Calculated properties

r²SCAN+U+rVV10 run on TlMoCl4 (thallium molybdenum chloride) (space group Cmcm) finished: formation energy = -1.19 eV/atom
r²SCAN run on Li2EuYbH6 (lithium europium ytterbium hydride) (space group P4/mmm) finished: formation energy = -0.58 eV/atom
PBE run on TmLuPtAu (space group F-43m) finished: formation energy = -1.05 eV/atom
HSE06 run on GdFeO3-type BiMnO3 finished: formation energy = -1.46 eV/atom
r²SCAN run on SrHgSn intermetallic (space group P3m1) finished: formation energy = -0.62 eV/atom
PBE run on Hf4Al3 intermetallic (space group P6/mmm) finished: formation energy = -0.39 eV/atom
r²SCAN+U run on K4V2O7 (potassium vanadium oxide) (space group C2/m), ISPIN = 1 finished: formation energy = -2.39 eV/atom
r²SCAN run on FeNiPd intermetallic (space group Imm2) finished: formation energy = -0.09 eV/atom
r²SCAN+U run on RbFe2Cl6 (space group P-6m2) finished: formation energy = -1.37 eV/atom
r²SCAN+U run on Sr2MnSF4 (space group P6_3/mmc) finished: formation energy = -3.43 eV/atom
r²SCAN run on YbAuSi (space group P63/mmc) finished: formation energy = -0.78 eV/atom
PBE run on ordered BiTe0.5S0.5 (space group P3m1) finished: formation energy = -0.24 eV/atom
r²SCAN+D4 run on BiTeI (space group Pnma) finished: formation energy = -0.38 eV/atom [observed: BiTeI (P3m1): formation enthalpy = -82.58 kJ/mol (298 K, EMF data of Aliev and Babanly 2008)]
PBE run on GdRh2Zn intermetallic (space group Fm-3m) finished: formation energy = -0.58 eV/atom
r²SCAN run on Y2Zr3Si4 (space group P21/c) finished: formation energy = -0.94 eV/atom
r²SCAN+rVV10 run on LiAuS (lithium gold sulfide) (space group Fddd) finished: formation energy = -0.79 eV/atom